Calculations on FeN (Fm-3m) with HSE (remark: not the ground state) yield a net magnetic moment μ of 2.16 μ_B/atom.
Calculations on rhombohedral BiFeO3 (R3c) (at 7.5 GPa) with GGA-PBEsol yield a net magnetic moment μ of 0.00 μ_B/atom. In experiments on BiFeO3 (perovskite), the saturation moment per atom is 0.01 μB (in a saturating field, 5 K, weak ferromagnetism of canted antiferromagnet, epitaxial film, SQUID magnetometry).
With EAM (force field), we obtain for Al2Cu (I4/mcm) (at 9 GPa) a volume of 14.4 Å³ per atom. As measured, Al2Cu (I4/mcm) at ambient pressure has a volume of 14.96 Å³/atom (diffraction).
Calculations on Cr3Si-type Mo3Si with GGA-PBE (remark: doubtful: it includes the strain energy of another functional's geometry) yield a formation enthalpy of -0.31 eV per atom. Measurements on it find a formation enthalpy of -125 kJ/mol (give or take 0.016, at 298 K, by combustion calorimetry).
Calculations on an ultrathin sheet of GeBi2Te4 with GLLB-SC yield an electron effective mass m* of 0.12 m₀.
Calculations on Li2Pt (P6_3/mmc) with LDA yield a density of electronic states g(E) within roughly 0.2 eV on either side of the Fermi level of 0.146 states/eV per atom.
With PET-OMAD-S (machine-learned potential), we obtain for Ta3CB2 (Amm2) a formation enthalpy of -0.42 eV per atom.
Calculations on TiNbMo4 (P2/m) (at 1.5 GPa) with r²SCAN yield a density of electronic states g(E) within roughly 0.2 eV on either side of the Fermi level of 0.743 states/eV per atom.
With GGA-PBE, we obtain for LaAgOTe (P3m1) a formation enthalpy of -1.50 eV per atom.
With LDA, we obtain for CuBi2 (I4/mmm) a density of electronic states g(E) within roughly 0.2 eV on either side of the Fermi level of 0.540 states/eV per atom and a Fermi-surface average of vF of 8.639 10⁵ m/s.
Calculations on Al2CS (R3m) (-3% biaxial strain in the (0001) plane, other dimensions held) with HSE06@PBE yield a computed energy gap of 1.57 eV.
With HSE, we obtain for an ultrathin sheet of ScGe2SbS5 (+1.5% biaxial strain in its plane) (remark: doubtful) an electron affinity of 5.56 eV.